How well do first-principles methods describe YbAg2 (Imma)?

### Volume
| source | value | notes |
|---|---|---|
| r²SCAN | 22.24 Å³/atom | calculated |
| measured | 22.93 Å³/atom | diffraction |
| measured | 22.93 Å³/atom | diffraction |